Calculated properties

When RhGe (Pnma) is measured, the formation enthalpy is -110 kJ/mol, or -0.59 eV per atom (by direct synthesis calorimetry). We ran HSE on RhGe (Pnma) and found that its formation energy is -0.7 eV per atom.
We ran AM05 on Ti4Ni2O (Fd-3m) and found that its magnetic moment is 0.0 μB per atom.
Measurements on LaPO4 (P21/c) find a shear modulus of 58 GPa (polycrystal), a Young's modulus of 133 GPa (monazite) and a Poisson's ratio of 0.28 (monazite). We ran r2SCAN0 on LaPO4 (lanthanum phosphate) (No. 14) and found that its isotropic shear modulus is 57.0 GPa, its isotropic Young's modulus is 148 GPa, its isotropic Poisson's ratio is 0.297, its elastic constant C11 is 265 GPa, its elastic constant C12 is 75.8 GPa and its elastic constant C13 is 72.8 GPa.
As measured, Ta2AlC (P63/mmc) has a = 3.07, c = 13.8 Å (MAX phase). We ran GGA-PBEsol on 211 MAX phase Ta2AlC and found that its lattice constant a is 3.067 Å and its lattice constant c is 13.863 Å.
When ordered Ba0.5Sr0.5TiO3 (No. 225) is calculated with r²SCAN, the cohesive energy is 6.43 eV per atom.
Measurements on ZnGeP2 (I-42d) find a = 5.463, c = 10.74 Å (chalcopyrite, 298 K). We ran revTPSS on chalcopyrite-type zinc germanium phosphide and found that its lattice constant a is 5.455 Å and its lattice constant c is 10.736 Å.
Experimentally, Nb3Br8 (R-3m) has a highest zone-centre phonon of 310 cm⁻¹ (300 K, polarized Raman scattering). When beta-triniobium octabromide is calculated with BEEF-vdW (remark: without LO-TO splitting), the highest zone-center phonon is 291 cm⁻¹.
When UAl3 (Pm-3m) is measured, the formation enthalpy is -114.3 kJ/mol. We ran RPA on L12 uranium trialuminide (on the r2SCAN structure) and found that its formation energy is -0.1 eV per atom.
When K3Mo10O30 (No. 12) is calculated with PBE0, the formation energy is -2.0 eV per atom.
When InGaO3 (P63/mmc) is measured, a = 3.31, c = 12.039 Å (diffraction). We ran GGA-PBE on hexagonal InGaO3 and found that its lattice constant a is 3.365 Å and its lattice constant c is 12.209 Å.
We ran HSE on CdI2-type cobalt bromide (on the r2SCAN+rVV10 structure) (remark: on the structure from r²SCAN+rVV10, of the electrons alone, at long wavelengths) and found that its refractive index is 2.02 and its birefringence is 0.208.
When NiO (Fm-3m) is measured, the static permittivity is 11.9 (cubic). When NiO (nickel(II) oxide) (No. 225) is calculated with PBEsol+U (remark: on the crystal relaxed again in that, with a U of 6.2 eV on Ni), the static dielectric constant is 13.
Experimentally, BaCoF4 (Cmc21) has a volume of 15.11 Å³/atom (296 K, diffraction). We ran B3LYP on BaCoF4 (No. 36) and found that its volume is 16 Å³ per atom.
Experiment gives C (Fd-3m) a shear modulus of 535.1 GPa (single crystal, 0 K), a Young's modulus of 1140 GPa (diamond, approximate), a Poisson's ratio of 0.07 (diamond, 298 K), a C11 of 1076 GPa (diamond, single crystal, 293 K, ultrasonic) and a C12 of 125 GPa (diamond, 300 K). When C (Fd-3m) is calculated with PBE+D3, the isotropic shear modulus is 529 GPa, the isotropic Young's modulus is 1135 GPa, the isotropic Poisson's ratio is 0.0722, the elastic constant C11 is 1068 GPa, the elastic constant C12 is 130 GPa and the elastic constant C13 is 130 GPa.
As measured, In2Te3 (F-43m) has a volume of 35.18 Å³/atom (diffraction). When In2Te3 (indium(III) telluride) (No. 44) is calculated with r2SCAN+rVV10, the volume is 36 Å³ per atom.
We ran BEEF-vdW on EuIr2Si2 (No. 139) and found that its formation energy is -0.9 eV per atom.
In the lab, RuO2 (P42/mnm) shows a volume of 10.45 Å³/atom (diffraction). When RuO2 (P42/mnm) is calculated with PET-OMat (a learned potential that was trained on PBE), at its own relaxed structure and not DFT's, the volume is 11 Å³ per atom.
When SmCrO3 (samarium chromite) (No. 62) is calculated with PBE0 (remark: 4f levels left out), the computed least direct gap is 5.28 eV.
When Ag7PbP3S12 (monoclinic) is measured, the band gap is 2.09 eV. When Ag7PbP3S12 (No. 14) (on the r2SCAN structure) is calculated with LC-ωPBE, the computed band gap is 7.4 eV.
When Tl2Cu2SnS4 (No. 72) is calculated with SCAN, the formation energy is -0.4 eV per atom.
When helvite (Be3Mn4Si3O12S) is calculated with HSE06+D3 (remark: D3 may have made this false), the isotropic shear modulus is 47.2 GPa, the isotropic Young's modulus is 126 GPa, the isotropic Poisson's ratio is 0.336, the elastic constant C11 is 178 GPa, the elastic constant C12 is 104 GPa and the elastic constant C13 is 104 GPa.
Experimentally, Ca3Fe2Si3O12 (Ia-3d) has a C44 of 85 GPa (andradite, garnet, single crystal, 298 K, 96 mol% andradite). When Ca3Fe2Si3O12 (Ia-3d) is calculated with r2SCAN+U, the elastic constant C33 is 285 GPa, the elastic constant C44 is 81.9 GPa and the elastic constant C66 is 81.9 GPa.
We ran revPBE+D3 on cadmium silicon phosphide chalcopyrite and found that its highest phonon at Γ with LO-TO splitting is 522 cm⁻¹.
Experiment gives ZrB2 (P6/mmm) a shear modulus of 225 GPa (ceramic), a Young's modulus of 489 GPa (AlB2 type (C32), ceramic, 99.8% dense), a Poisson's ratio of 0.135 (single crystal, 300 K, rectangular parallelepiped resonance), a C11 of 567.8 GPa (single crystal, 300 K), a C12 of 57 GPa (hexagonal) and a C13 of 120.5 GPa (single crystal, 300 K). When AlB2-type ZrB2 (P6/mmm) is calculated with PBE0, the isotropic shear modulus is 258 GPa, the isotropic Young's modulus is 579 GPa, the isotropic Poisson's ratio is 0.120, the elastic constant C11 is 617 GPa, the elastic constant C12 is 51.8 GPa and the elastic constant C13 is 120 GPa.
In the lab, BaCu2GeS4 (P31) shows a volume of 21.65 Å³/atom (diffraction). When BaCu2GeS4 (No. 152) is calculated with vdW-DF-cx, the volume is 21 Å³ per atom.
We ran BEEF-vdW on Th3P4-type Nd3Te4 and found that its formation energy is -1.4 eV per atom.
Experimentally, V2C (Pbcn) has a = 4.57, b = 5.742, c = 5.026 Å (diffraction, on the paper's own axes). When V2C (divanadium carbide) (No. 60) is calculated with LAK, the lattice constant a is 4.548 Å, the lattice constant b is 5.785 Å and the lattice constant c is 5.034 Å.
We ran LDA on Yb2Ni12P7 (No. 174) and found that its magnetic moment is 0.0 μB per atom.
In experiments on WB2 (P63/mmc), the bulk modulus is 349 GPa (powder, ultrasonic). We ran PBE+D3 on hP12-tungsten diboride and found that its bulk modulus is 338 GPa.
Measurements on BaSnO3 (Pm-3m) find a band gap of 3.1 eV (perovskite). When cubic BaSnO3 (Pm-3m) (on the r2SCAN structure) is calculated with G₀W₀@r2SCAN, the computed band gap is 3.0 eV.
Experiment gives NiCr2O4 (Fd-3m) an optical gap of 1.8 eV (spinel, ceramic, 298 K, UV-Vis absorption). We ran B3LYP on nichromite (nickel chromite) and found that its computed band gap is 3.4 eV.
We ran HSE06+D3 on CsGdHgSe3 (No. 63) and found that its formation energy is -1.4 eV per atom.